First-principles data

| Compound | Space group | Case | Functional | Remark | Result | experimental value |
|---|---|---|---|---|---|---|
| CaIn2Bi | P4/mmm | neutral In monovacancy, 32-atom cell, from the pure elements | PBEsol | doubtful | energy of formation 0.63 eV | - |
| Fe2Co3Ge | P-3m1 | neutral Co-on-Fe antisite defect, 36-atom cell | GAM | doubtful | near-Fermi-level density of states (DOS, window half-width ≈ 0.4 eV) 0.591 states/eV per atom; spin polarization near EF -50.92 % | - |
| BaIrGe (100) | P4/nmm | 4.2 Å film | r2SCAN+SOC | - | electron work function 2.57 eV | - |
| ordered Ta0.8Nb0.2Mo | P4/mmm | - | r²SCAN | - | average volume per atom 16.6 A^3/atom | - |
| Fe13Ge3 | Pm-3m | Mo-on-Ge substitution, 1 in 6 | MACE-MPA-0 (machine-learned potential) | - | substitution energy 0.77 eV | - |
| Pb4GeTe5 (11-20) | R-3m | 6.7 Å film | r²SCAN | - | E_surf 0.47 J/m2 | - |
| Zr4NbN4 | I4/m | (100) surface, 14.1 Å film | BLYP | doubtful: it includes the strain energy of another functional's geometry | E_surf 1.56 J/m2 | - |
| weberite-type MgAg2InF7 | - | Al-on-In substitution, 1 in 4 | r2SCAN+D3(BJ)-ATM | - | substitution energy -4.34 eV | - |
| TlPdF3 | Pm-3m | Hg-on-Tl substitution, 1 in 8 | r²SCAN | - | near-Fermi-level density of states (DOS, window half-width ≈ 0.4 eV) 0.313 states/eV per atom | - |
| LaZnGa3 | I4mm | Ge-on-Ga substitution (5-fold site), 1 in 15 | WC | - | near-Fermi-level density of states (DOS, window half-width ≈ 0.4 eV) 0.298 states/eV per atom | - |
| tetradymite-type Sb2SeTe2 | - | Y-on-Sb substitution, 1 in 14 | HSE06+D3 | doubtful | theoretical largest energy gap near the Fermi level 0.753 eV; theoretical energy of the lowest unoccupied state relative to the highest occupied state 0.753 eV | undoped Sb2SeTe2 (R-3m): band gap = 0.34 eV (296 K, optical transmission) |
| MnCu4S5 (100) | I-4 | 12.1 Å film | vdW-DF2 | - | near-Fermi-level density of states (DOS, window half-width ≈ 0.2 eV) 0.435 states/eV per atom; spin polarization near EF 41.78 %; largest single-site spin moment (m_max) 2.034 Bohr magnetons | - |
| Rb2Na3Br5 | C2/m | neutral Rb vacancy, 30-atom cell, from the pure elements | PET-OMat-S (machine-learned potential) | - | energy of formation 3.83 eV | - |
| TaNi6Cu5 | P2/m | - | HSE06 | - | near-Fermi-level density of states (DOS, window half-width ≈ 0.4 eV) 0.314 states/eV per atom | - |
| MgBi2O4 (010) | C2/m | 8.4 Å film | HSEsol | - | theoretical direct gap Eg,dir 3.306 eV | - |
| KMnCl3 (100) | P4/mbm | 10.3 Å film | SCAN+rVV10 | not the ground state | net magnetization 1.00 μ_B/atom | - |
| CaYCuSTe2 | Cmcm | Bi-on-Te substitution, 1 in 12 | DD-RSH-CAM | - | largest single-site spin moment (m_max) 0.214 Bohr magnetons | - |
| Ta5V5Ge6 | Amm2 | Sn substituting for Ge (site 2 of 4), 1 in 12 | HSE06 | doubtful: it includes the strain energy of another functional's geometry | substitution energy 1.70 eV | - |
| Mg3BeCd2Se6 | P1 | - | PBEsol | - | effective mass of electrons 0.16 m_0 | - |
| SrPd4Ag | F-43m | Zr substituting for Sr, 1 in 4 | MS1 | - | near-Fermi-level density of states (DOS, window half-width ≈ 0.4 eV) 0.633 states/eV per atom | - |
| AgH4WNS4 | I-4 | Si-on-N substitution, 1 in 4 | r2SCAN+D3(BJ) | - | substitution energy 3.81 eV | - |
| WCo | P6_3/mmc | - | PBEsol | - | average volume per atom 12.7 A^3/atom | - |
| Mg2Ga | P31m | neutral Mg-on-Ga antisite defect (site 2 of 2), 54-atom cell | r²SCAN | - | average outward displacement of the defect's nearest neighbors 0.108 Å | - |
| K2LiBP2 | C2/m | - | PBEsol | - | aggregate shear-wave velocity VS 2.566 km s⁻¹; Debye temperature from elastic constants 296.0 K | - |
| CdGa4Sb4S | R3m | - | PBEsol | - | average volume per atom 27.8 A^3/atom | - |
| Pd2AgZn | P4/mmm | neutral Ag monovacancy, 32-atom cell | MS-B86bl | - | near-Fermi-level density of states (DOS, window half-width ≈ 0.4 eV) 0.274 states/eV per atom | - |
| PtPd2Te3Se3 | R3 | sheet, 3 layers | r2SCAN+D3(BJ) | - | cleavage energy 0.77 J/m2 | - |
| Zr2Pt2GaBi | I-42d | (110) surface, 8.9 Å film | r²SCAN | - | ionisation energy 3.94 eV | - |
| ScBiRu2O6 | R3 | Mg-on-Sc substitution, 1 in 4 | HSE06 | doubtful: it includes the strain energy of another functional's geometry | substitution energy 3.15 eV | - |
| MgCu2 (10-10) | P6_3/mmc | 4.3 Å film | HISS | doubtful | electron work function 3.65 eV | - |
| TaNbSi (110) | Fmmm | 8.8 Å film | vdW-DF2 | - | electron work function 4.28 eV | - |
| Na4BaAs2 (10-11) | R-3m | 12.8 Å film | HSE06 | - | ionisation energy 2.25 eV | - |